Simulation summary

- rock-salt AgF, uniaxial strain ∥ [001]: -1.2%: optB88-vdW (remark: doubtful) DOS near EF (about ±0.2 eV) 0.138 states/eV per atom
- GaAlO3 (#161), uniaxial strain ∥ [0001]: +0.5%: HSE06@PBE calculated energy band gap 5.66 eV; vs experiment: GaAlO3 (alloy, R-3c): band gap = 6.45 eV (film, XPS energy-loss onset)
- RhRu3N (#221): PET-OMat-S (machine-learned potential) polycrystalline P-wave velocity 6.535 km s⁻¹, transverse elastic wave velocity in the polycrystal 3.642 km s⁻¹, Debye temperature ΘD from the average sound velocity 517.5 K
- Hf2GeSiTe8 (#47): r2SCAN E_form -0.26 eV atom⁻¹
- Cs5RbFe2O5 (Cm): PBE+U calculated k-mesh bandgap (can be wider than the actual bandgap, values under 0.1 eV given as 0) 1.70 eV
- AlSc3B2N6 (#8), with the lattice vectors of Ga3AlB2N6: rev-vdW-DF2 calculated energy band gap 1.54 eV
- Al6N5As (#156): SevenNet-0 (machine-learned potential) (remark: doubtful: it relaxed to a cell whose proportions differ from the given one's by over 8%) lowest ω_opt(Γ) (< 0 if imaginary) 59.83 cm^-1
- lonsdaleite (C) (#194), -4.5% (10-10) biaxial strain: PBE c 3.992 angstrom, calculated density 3.812 g/cm^3, average nearest-neighbor distance 1.494 angstrom, shortest C–neighbor distance in the first coordination shell 1.494 angstrom, longest C–neighbour distance in the first coordination sphere 1.532 angstrom, strain component in the direction normal to (10-10) 0.487 %; vs experiment: unstrained C (P63/mmc): a = 2.52, c = 4.12 Å (diffraction); unstrained C (phase not stated): density = 2200 kg/m³ (293 K, solid carbon)
- HfTe2, sheet, on the lattice of VTe2: HSEsol calculated energy band gap 0.00 eV
- CuGe2SnO5 (P3m1), +1.5% uniaxial strain along [1-100]: rev-vdW-DF2 lattice parameter along the a axis 3.203 angstrom, c 15.15 angstrom, calculated density 5.085 g/cm^3, average nearest-neighbor distance 2.016 angstrom, shortest Sn–neighbor distance in the first coordination shell 2.094 angstrom, longest Sn–neighbour distance in the first coordination sphere 2.135 angstrom
- B2 AlNi, with the lattice vectors of RuAl: SevenNet-0 (machine-learned potential) (remark: without LO-TO splitting) highest Γ-point phonon frequency 159 cm^-1
- GaScO3 (#194), -1% (0001) biaxial strain: PBEsol strain component in the direction normal to (0001) 1.019 %
- CdCa5O6 (#8), uniaxial strain ∥ [100]: -0.75%: PET-OMAD-S (machine-learned potential) mean atomic volume 15.8 Å³/atom
- Li3Ti (#221): PBEsol (remark: without LO-TO splitting) highest Γ-point phonon frequency 384 cm^-1
- cubic GeSe: PBEsol mean atomic volume 21.4 Å³/atom; vs experiment: GeSe (Pnma): volume = 22.91 Å³/atom (diffraction)
- AlGaNP (#25), uniaxial strain ∥ [100]: +0.75%: PBE (remark: doubtful) DOS near EF (about ±0.2 eV) 0.033 states/eV per atom
- rock-salt CsH (Fm-3m): PBE G_Hill 7.46 GPa, VRH Young's modulus 17.66 GPa, elastic stiffness constant C11 21.46 GPa, elastic stiffness constant C12 3.22 GPa, elastic stiffness constant C44 6.52 GPa
- SnBi2CaO6 (#148), -1.5% (0001) biaxial strain: AM05 strain-induced change in total energy 4.960 meV atom⁻¹, direction-averaged in-plane stress σip (positive for tension) -3.358 GPa
- WSnLi6S8 (#111): PBE (remark: without LO-TO splitting) highest Γ-point phonon frequency 472 cm^-1
- GaMn2CrN (#123): PBE net magnetization 0.47 μ_B/atom
- Ni2CoMn (#25): PBEsol DOS near EF (about ±0.4 eV) 1.289 states/eV per atom, spin polarization near the Fermi level 21.28 %, max. atomic spin moment ms 2.868 μ_B
- InGaAl2Sb4 (P-4m2), -2% uniaxial strain along [110]: PBE+D3(BJ) (remark: doubtful: the gap is so narrow that the bands may be inverted) harmonic mean of the directional hole effective masses 0.054 m₀
- Mo3ReS6Se2 (Cm), -1.5% biaxial strain in the (100) plane: PBE+D3(BJ) longest Re–neighbour distance in the first coordination sphere 2.540 angstrom, strain component in the direction normal to (100) 0.682 %
- MoSSe, freestanding sheet, +1% in-plane biaxial strain: vdW-DF-cx (remark: without LO-TO splitting) highest Γ-point phonon frequency 432 cm^-1
- ThCu2Si2 (I4/mmm): LDA DOS near EF (about ±0.2 eV) 0.290 states/eV per atom
- thortveitite-type In2Si2O7, uniaxial strain ∥ [100]: +1.2%: PBE+D3 mean atomic volume 12.4 Å³/atom; vs experiment: unstrained In2Si2O7 (C2/m): volume = 11.89 Å³/atom (300 K, diffraction)
- Ge2ZrSiN4 (#82): PBEsol E_form -0.31 eV atom⁻¹
- GaCuSTe (#24), biaxially strained by -2.4% in the (010) plane, cell otherwise fixed: PBE+D3(BJ) CBM effective mass 0.08 m₀
- MnAsO2F2 (#15): PBE+U net magnetization 0.67 μ_B/atom
- AlScLa2O6 (#148), +1% (0001) biaxial strain: PBEsol (remark: doubtful) CBM effective mass 2.25 m₀
- Li7Sn2 (Cmmm), +1% uniaxial strain along [010]: r2SCAN+rVV10 DOS near EF (about ±0.4 eV) 0.145 states/eV per atom, strain-induced change in total energy 0.295 meV atom⁻¹, tension-positive uniaxial stress 0.591 GPa
- PdCo3Ge2Si2 (Pm): SevenNet-l3i5 (machine-learned potential) (remark: doubtful: it relaxed to a cell whose proportions differ from the given one's by over 8%) mean atomic volume 13.3 Å³/atom